DFT results

- Ge1 P4 Rb4 S12 in C2/c, cell and ions relaxed in r2SCAN+rVV10: HISS calculated VBM–CBM gap 3.6 eV; vs experiment: Ge1 P4 Rb4 S12 (monoclinic): band gap = 3.0 eV
- zircon-type yttrium chromate(V): RPBE calculated VBM–CBM gap 0.0 eV
- perovskite gadolinium manganite: r2SCAN meta-GGA calculated VBM–CBM gap 0.2 eV; vs experiment: band gap = 1.2 eV (UV-visible absorption)
- Bi2 Cl8 Hg3 S2 in C2/m, cell and ions relaxed in r2SCAN+rVV10: DD-r2SCANH with spin-orbit coupling calculated VBM–CBM gap 4.0 eV; vs experiment: optical gap = 3.26 eV (at an unstated temperature, by optical measurement)
- bixbyite-type thulium(III) sulfide, based on the r2SCAN crystal structure: r2SCAN0 (remark: 4f levels left out) calculated VBM–CBM gap 4.1 eV; vs experiment: Tm2S3 (cubic): band gap = 2.43 eV
- In1 P1 S4 in I-4, based on the r2SCAN crystal structure: r2SCAN with spin-orbit coupling calculated VBM–CBM gap 2.9 eV; vs experiment: band gap = 3.44 eV
- zinc-blende CdTe in F-43m, on the r2SCAN+rVV10 structure: HISS calculated VBM–CBM gap 1.9 eV; vs experiment: band gap = 1.5 eV (sphalerite, at Γ)
- S4 Ta1 Tl3 in I-43m: r2SCAN0 calculated VBM–CBM gap 4.2 eV; vs experiment: band gap = 2.7 eV (optical absorption edge)